Computed values

Ti2CN(0 0 1) surface (P4/mmm, #123) by BEEF-vdW, on RPBE's structures => adsorption energy ΔE_H calculated with the BEEF-vdW functional 0.02 eV, OH adsorption energy (BEEF-vdW) -0.52 eV, BEEF-vdW adsorption energy of H relative to that of OH 0.54 eV
cobalt arsenide sulfide (P2_13, #198) by r2SCAN+rVV10 => average volume per atom 14.2 A^3/atom [measured: CoAsS (Pca21): volume = 14.51 Å³/atom (diffraction)]